Calculated properties

Compound & Space group & System & Method & Remark & Result & expt. \\
\hline
Zr2PdAs3 & P-4m2, no. 115 & - & r2SCAN & - & lowest ω_opt(Γ) (< 0 if imaginary) 62.01 cm-1 & - \\
Ga5PBi2Sb2 & R3m, no. 160 & - & LDA & - & mean atomic volume 27 Å^3/atom & - \\
SrRuO3 & I4/mcm & - & mBEEF & - & mean atomic volume 12 Å^3/atom & SrRuO3 (Pnma): volume 12.08 Å³/atom (diffraction) \\
ordered Zn0.25Hg0.75S & P-43m, no. 215 & - & Stillinger-Weber (force field) & - & mean atomic volume 24 Å^3/atom & - \\
KTlS & P21/m, no. 11 & - & r²SCAN+rVV10+SOC & - & me* 0.42 m₀ & - \\
YAlF6 & Fm-3m, no. 225 & - & DD-r²SCANH & - & calculated electronic band gap 13.7 eV & - \\
Y4LiZn & P4/mmm & - & MACE-MPA-0 (machine-learned potential) & - & elastic stiffness coefficient c44 28.31 GPa; Poisson's ratio from the Hill-averaged bulk and shear moduli 0.244; vL (polycrystal) 3.824 km s⁻¹; polycrystalline transverse sound velocity 2.226 km s⁻¹; Debye temperature from elastic constants 245.3 K & - \\
ordered Hf0.5Ti0.5Si & Amm2, no. 38 & - & r²SCAN+SOC & - & N(E) within ~0.2 eV of EF 0.288 states/eV per atom; Fermi-surface average of vF 3.903 10⁵ m/s & - \\
HfMoWC2 & R3m, no. 160 & - & r2SCAN & - & density ρ 12.66 g cm⁻³; nearest-neighbor distance averaged over all atoms 2.153 Å; a-axis lattice constant 3.158 Å; ⟨dNN⟩ (Mo site, 6-fold coordination) 2.233 Å & - \\
ScPdAuSn & F-43m, no. 216 & - & HSE12s+SOC & - & mean atomic volume 18 Å^3/atom & - \\
InGa4BP6 & P3m1 & - & PBEsol & - & K0 87 GPa & - \\
ordered Rb0.5Na0.5MgBi & P4mm, no. 99 & - & WC & - & calculated minimum direct band gap 0.241 eV & - \\
Lu6In3PN2 & C2/m, no. 12 & - & r2SCAN & - & ⟨dNN⟩ (Lu site, 3-fold coordination) 2.456 Å & - \\
RuNi3 & I4/mmm, no. 139 & - & AM05 & - & ΔEf 0.1 eV/atom & - \\
WRuAl2 & P4/mmm & - & PET-OMat-S (machine-learned potential) & without LO-TO splitting & highest Γ-point phonon frequency 339 cm-1 & - \\
YSc2InN4 & Cmmm, no. 65 & +0.5% biaxial strain parallel to (001) & r2SCAN & - & mean atomic volume 13 Å^3/atom & - \\
LaYRhCu & Amm2, no. 38 & - & AM05 & - & calculated electronic band gap 0.0 eV & - \\
Na2CdSnCl6 & R3, no. 146 & - & LDA & - & me* 0.77 m₀ & - \\
Au3AsS4 & Pmn21 & - & r²SCAN-L & doubtful: the gap is so narrow that the bands may be inverted & me* 0.95 m₀ & - \\
Ag2HfBr4Cl2 & C2/m, no. 12 & - & HSE06+D3 & - & calculated electronic band gap 3.5 eV & - \\
zinc-blende GaAs & - & +4.5% strain applied along the [001] axis & PBEsol on HSE06 bands + spin-orbit coupling & - & 300 K electron mobility averaged over x, y and z 10850 cm²/(V s); electron mobility parallel to the applied stress at 300 K 9877 cm²/(V s); average electron mobility perpendicular to the stress at 300 K 11340 cm²/(V s); directionally averaged hole mobility at 300 K 926.2 cm²/(V s); longitudinal hole mobility μh (along the stress, T = 300 K) 535.7 cm²/(V s); average hole mobility perpendicular to the stress at 300 K 1122 cm²/(V s) & unstrained GaAs (F-43m): electron mobility 8000 cm²/(V s) (295 K, Hall mobility), hole mobility 400 cm²/(V s) (300 K, handbook's upper value for pure samples) \\
CaZnAsCl & R-3m, no. 166 & - & HSE06+D3(BJ) & - & me* 0.18 m₀ & - \\
Sc4N2O3 & C2/m, no. 12 & - & r2SCAN & - & highest zone-center phonon frequency of the computed cell 774.1 cm-1 & - \\
CaAl2SiSn & P3m1 & - & HSE06 & - & K0 56 GPa & - \\